monoclinic ZrO$_{2}$ / r2SCAN / volume 12 Å³ per atom [experiment: volume = 11.88 Å³/atom (diffraction)]